Calculated properties

Task: estimate the GGA-PBE result for Li₂Ge₂O₅ [Ccc2, no. 37] (keeping the Li₂Si₂O₅ lattice).
Answer: average electron effective mass 0.51 m₀

Task: estimate the GW (G0W0@PBE) result for InGaN2 [P-4m2] (+5.4% shear strain between [110] and [001]).
Answer: calculated smallest direct gap 0.804 eV
As measured, In0.5Ga0.5N (alloy, wurtzite, P63mc) has a band gap of 1.75 eV (film, 295 K, optical absorption).

Task: estimate the rigid-ion Morse (force field) result for ZrTi₃O₈ [P1, no. 1] (under biaxial strain of +1% in the (001) plane, other dimensions fixed) (remark: doubtful).
Answer: E(ε) − E(0) 3.025 meV/atom and average in-plane stress (tensile positive) 3.835 GPa

Task: estimate the r²SCAN result for rock-salt ScN (uniaxial ε_[001] = +3%, ε_⊥ = 0).
Answer: E(ε) − E(0) 11.81 meV/atom and uniaxial stress (tension positive) 10.42 GPa

Task: estimate the PBE0 result for Sb₄SSe₃I₄ [Pm, no. 6].
Answer: calculated smallest direct gap 2.603 eV

Task: estimate the PET-OMAD-S (machine-learned potential) result for HfNbB₄ [P6/mmm, no. 191].
Answer: formation energy -0.9 eV per atom

Task: estimate the GGA-PBE result for zinc-blende GaN ((110) plane strained biaxially by -1.2%).
Answer: atomic volume 12 Å^3/atom
As measured, unstrained GaN (P63mc) has a volume of 11.52 Å³/atom (diffraction).

Task: estimate the LDA result for CuInSiO₄ [I2₁2₁2₁, no. 24] (remark: doubtful: it relaxed to a cell whose proportions differ from the given one's by over 8%).
Answer: average DOS within approximately ±0.4 eV of the Fermi level 0.346 states/eV per atom